Calculated properties

Fe5BeB2 (I4/mcm); r2SCAN meta-GGA; ΔEf -0.23 eV per atom
cobaltous fluoride (Pbcn, orthorhombic); r2SCAN+rVV10; ΔEf -2.26 eV per atom [experiment: CoF2 (P42/mnm): formation enthalpy = -672.7 kJ/mol (powder, 298.15 K, solid-state emf)]
Al5Ta4O9 (P-3), no spin; r2SCAN meta-GGA; ΔEf -2.53 eV per atom
MgInZrN3 (Pmma); r2SCAN meta-GGA; ΔEf -1.03 eV per atom
Fe2LiRbO4 (P21/c, monoclinic); r2SCAN+U; ΔEf -1.82 eV per atom
Sc2BiSe5 (P-1, triclinic); r2SCAN+rVV10; ΔEf -1.33 eV per atom
FeZnO2 (P-4m2, tetragonal); r2SCAN+U; ΔEf -1.53 eV per atom
NiIn2O5 (P21/c); r2SCAN+U; ΔEf -1.29 eV per atom
WMg3O6 (P21/c, monoclinic); r2SCANh; ΔEf -2.71 eV per atom
Bi2Sb2Se2S (R-3m, rhombohedral); r2SCAN+D4; ΔEf -0.31 eV per atom
Ga2B (C2/m, monoclinic); r2SCAN meta-GGA; ΔEf 0.11 eV per atom
GaScO (P-3, trigonal); r2SCAN meta-GGA; ΔEf -2.27 eV per atom
Ca3Sb (Pm-3m, cubic); r2SCAN meta-GGA; ΔEf -0.62 eV per atom
Mg4Y2C3Se (P-3m1, trigonal); r2SCAN meta-GGA; ΔEf -0.26 eV per atom
Nb3TaAl4O16 (P2, monoclinic); r2SCAN meta-GGA; ΔEf -3.04 eV per atom
PdTe4 (P4/mmm, tetragonal); r2SCAN+rVV10; ΔEf 0.05 eV per atom
Rh3Fe2Nb (P4/mmm, tetragonal); r2SCAN meta-GGA; ΔEf -0.33 eV per atom
MoInZnO4 (Imma, orthorhombic); r2SCAN+U; ΔEf -1.82 eV per atom
VSnO4 (Cmmm, orthorhombic); r2SCAN+U; ΔEf -2.19 eV per atom
CaZnHf2N4 (R3m); r2SCAN meta-GGA; ΔEf -1.47 eV per atom
Ni2Pd3B (P4332); r2SCAN meta-GGA; ΔEf -0.04 eV per atom
TiYN (P-421m, tetragonal); r2SCAN meta-GGA; ΔEf -1.34 eV per atom
calcium zirconium selenide (R-3, rhombohedral); r2SCAN meta-GGA; ΔEf -1.81 eV per atom
Y3SiH4 (P4/mmm); r2SCAN meta-GGA; ΔEf -0.77 eV per atom